First-principles data

formula	symmetry	case	experimental value	theory	average volume per atom [Å³ per atom]
Al3N2P	Cmc21	-	-	DFT (r2SCAN)	13.0
Nb2SiC	P63/mmc	-	-	SevenNet-l3i5 (machine-learned potential)	14.2
Lu2Pt5Si2	P4/mmm	-	-	HSEsol	16.3
Ta2NbMo3	P4/mmm	-	-	DFT-PBEsol	16.3
CsCuSe	Cmcm	-	-	DFT (r2SCAN)	36.8
Fr4ZnP2	R-3m	-	-	PET-MAD-S 1.6 (machine-learned potential)	43.9
Cu9In2Ge	P4/mmm	-	-	DFT (r2SCAN)	13.3
RuCo2Si4	R-3m	-	-	GFN1-xTB (tight binding)	14.3
CoZn13	C2/m	-	volume 14.32 Å³/atom (diffraction)	DFT (LDA)	12.7
Mg2MnSe3	Imm2	at 4 GPa	-	DFT-PBEsol	23.8
Cu2SiSe3	Cc	biaxial ε∥ = +0.75%, (010) plane	-	DFT-PBEsol	20.6
Fe3Zn2Sn	P-3m1	-	-	DFT-PBEsol	13.1
AlVNb2O8	Cm	AFM, alternating (001) planes	-	DFT-PBEsol	12.1
Hf2InN	P63/mmc	-	-	SevenNet-0 (machine-learned potential)	17.1
Zr3TaSb2As2	P-6m2	-	-	DFT (r2SCAN)	21.7
NbMoS4	P2/m	-	-	rev-vdW-DF2	18.6